{"formula": "LiAgHgSnS3Te", "sg": "Cc", "xc": "DFT-HSE06", "remark": "doubtful: it includes the strain energy of another functional's geometry", "energy relative to the P1 order [meV/atom]": 70.55}
{"formula": "NaAgTa2N4", "sg": "P1", "case": "at 8 GPa", "xc": "DFT-r2SCAN", "electron effective mass [m_e]": 0.55}
{"formula": "Zr3NiO", "sg": "Cmcm", "case": "+0.5% uniaxial strain along [100]", "xc": "DFT-r2SCAN", "lattice constant a [Å]": 3.352, "lattice constant b [Å]": 10.93, "lattice constant c [Å]": 8.778, "density [g/cm³]": 7.197, "mean distance to the nearest neighbour [Å]": 2.369, "shortest distance from Ni to its first shell of neighbours [Å]": 2.652}
{"formula": "B-type Sc2O3", "sg": "C2/m", "case": "at 1.5 GPa", "xc": "DFT-HSE06", "computed smallest direct gap [eV]": 5.580, "experiment": "Sc2O3 (cubic, Ia-3) at ambient pressure: band gap = 6.0 eV"}
{"formula": "Zr3Sn", "sg": "P63/mmc", "xc": "PET-OMat-S (machine-learned potential)", "formation energy [eV/atom]": -0.4}
{"formula": "CrPt4", "sg": "I4/m", "xc": "SevenNet-l3i5 (machine-learned potential)", "remark": "not the ground state", "elastic constant C44 [GPa]": 84.12, "Poisson's ratio (Hill average)": 0.365, "longitudinal speed of sound in a polycrystal [km/s]": 3.983, "transverse speed of sound in a polycrystal [km/s]": 1.835, "elastic Debye temperature [K]": 249.0}
{"formula": "Al2Ga2Sb3As", "sg": "P3m1", "xc": "DFT-r2SCAN", "computed band gap [eV]": 0.4}
{"formula": "Pb4SSe3", "sg": "P4/mmm", "xc": "DFT-PBEsol", "lattice constant a [Å]": 4.277, "lattice constant c [Å]": 12.13, "density [g/cm³]": 8.213, "mean distance to the nearest neighbour [Å]": 3.003}
{"formula": "CrRh6Au", "sg": "P4/mmm", "xc": "DFT-r2SCAN", "transverse speed of sound in a polycrystal [km/s]": 3.096, "elastic Debye temperature [K]": 425.5}
{"formula": "In4SbSe3", "sg": "I4/mmm", "xc": "LDA (VWN)", "computed band gap [eV]": 0.0}
{"formula": "AgCu", "sg": "R-3m", "xc": "r²SCAN+rVV10", "remark": "doubtful: it includes the strain energy of another functional's geometry", "formation energy [eV/atom]": 0.1}
{"formula": "Pt3Se4Te2", "sg": "Cm", "case": "at 1.5 GPa", "xc": "r²SCAN+D3(BJ)", "lattice constant a [Å]": 12.01, "lattice constant b [Å]": 3.845, "lattice constant c [Å]": 8.304, "density [g/cm³]": 10.03, "mean distance to the nearest neighbour [Å]": 2.556, "shortest distance from Pt to its first shell of neighbours [Å]": 2.505}
{"formula": "MnSnCl6", "sg": "P312", "xc": "mTASK", "remark": "not the ground state; doubtful", "hole mass (harmonic mean over directions) [m_e]": 1.089}
{"formula": "Co2NiCu", "sg": "P4mm", "xc": "DFT-PBEsol", "remark": "without LO-TO splitting", "highest zone-center phonon [cm-1]": 281}
{"formula": "Heusler Co2FeGe", "sg": "Fm-3m", "xc": "PET-OMat-S (machine-learned potential)", "shear modulus (Hill average) [GPa]": 62.95, "Young's modulus (Hill average) [GPa]": 167.9, "elastic constant C11 [GPa]": 208.8, "elastic constant C12 [GPa]": 147.4, "elastic constant C44 [GPa]": 101.3, "Poisson's ratio (Hill average)": 0.333}
{"formula": "Pu", "sg": "Fddd", "xc": "DFT-r2SCAN", "computed band gap [eV]": 0.0, "experiment": "band gap = 0 eV (γ, orthorhombic, metallic, no gap)"}
{"formula": "Sc2TaCo", "sg": "Imm2", "case": "+2% biaxial strain in the (010) plane", "xc": "DFT-HSE06", "volume [Å³/atom]": 19}
{"formula": "Mn8Ru3Pd", "sg": "P4/mmm", "xc": "DFT-PBEsol", "remark": "doubtful", "density [g/cm³]": 9.459, "mean distance to the nearest neighbour [Å]": 2.465, "lattice constant a [Å]": 2.925, "lattice constant c [Å]": 17.43, "mean distance from the Mn site to its 14 nearest neighbours [Å]": 2.690}
{"formula": "Sr4Sb2Se", "sg": "I4/mmm", "xc": "DFT-PBEsol", "remark": "doubtful", "mean electronic relative permittivity": 10.39, "long-wavelength refractive index (mean over directions)": 3.224}
{"formula": "Pd3Ir", "sg": "P63/mmc", "case": "on the lattice of Pd3Co", "xc": "DFT-r2SCAN", "density of states within about 0.2 eV of the Fermi level [states/eV per atom]": 1.665}
{"formula": "LiScPb2O6", "sg": "R3", "xc": "DFT-HSE06", "formation energy [eV/atom]": -1.7}
{"formula": "Li2BeSi", "sg": "F-43m", "xc": "PET-OMAD-S (machine-learned potential)", "longitudinal speed of sound in a polycrystal [km/s]": 8.568, "transverse speed of sound in a polycrystal [km/s]": 5.335, "elastic Debye temperature [K]": 773.0}
{"formula": "orthorhombic CsPbBr3", "sg": "Pnma", "xc": "DFT-HSE06", "volume [Å³/atom]": 40, "experiment": "volume = 39.83 Å³/atom (diffraction)"}
{"formula": "Li3AsO4", "sg": "P-43n", "case": "+1.5% biaxial strain in the (001) plane", "xc": "DFT-PBEsol", "hole mass (harmonic mean over directions) [m_e]": 1.784, "median energy of the optical transitions [eV]": 9.535, "energy relative to the unstrained cell [meV/atom]": 1.607, "mean in-plane stress, positive in tension [GPa]": 2.064}
{"formula": "Co2Al2Si", "sg": "P-3m1", "xc": "DFT-HSE06", "elastic constant C33 [GPa]": 318.8, "elastic constant C44 [GPa]": 118.3, "Poisson's ratio (Hill average)": 0.258, "longitudinal speed of sound in a polycrystal [km/s]": 7.745, "transverse speed of sound in a polycrystal [km/s]": 4.424, "elastic Debye temperature [K]": 630.8}
{"formula": "SbSeBr", "sg": "P63mc", "case": "on the lattice of SbSeCl", "xc": "rev-vdW-DF2", "elastic constant C33 [GPa]": 53.22, "elastic constant C44 [GPa]": 20.56, "Poisson's ratio (Hill average)": 0.299}
{"formula": "Co9InSn2", "sg": "P4/mmm", "xc": "PET-OMat-S (machine-learned potential)", "remark": "without LO-TO splitting", "highest zone-center phonon [cm-1]": 241}
{"formula": "VFe2Pd6", "sg": "Fmmm", "case": "-3% uniaxial strain along [001], other dimensions held", "xc": "PET-OMat-S (machine-learned potential)", "energy relative to the unstrained cell [meV/atom]": 8.563, "uniaxial stress, positive in tension [GPa]": -6.470}
{"formula": "Nb2Rh", "sg": "Fmmm", "xc": "PET-OMat-S (machine-learned potential)", "shear modulus (Hill average) [GPa]": 54.00, "Young's modulus (Hill average) [GPa]": 148.2, "Poisson's ratio (Hill average)": 0.372, "longitudinal speed of sound in a polycrystal [km/s]": 5.280, "transverse speed of sound in a polycrystal [km/s]": 2.385, "elastic Debye temperature [K]": 312.4}
{"formula": "TaNi3", "sg": "P63/mmc", "xc": "DFT-PBEsol", "volume [Å³/atom]": 12, "experiment": "TaNi3 (Pmmn): volume = 12.22 Å³/atom (diffraction)"}
{"formula": "CmSi2", "sg": "I41/amd", "xc": "HISS", "density of states within about 0.2 eV of the Fermi level [states/eV per atom]": 0.410, "spin polarisation near the Fermi level [%]": -5.08, "largest spin moment on one atom [μB]": 6.831}
{"formula": "Ge3Sc2Se3Te3", "sg": "R3m", "case": "+2.4% biaxial strain in the (0001) plane", "xc": "r²SCAN+rVV10", "strain normal to the (0001) plane [%]": -2.618}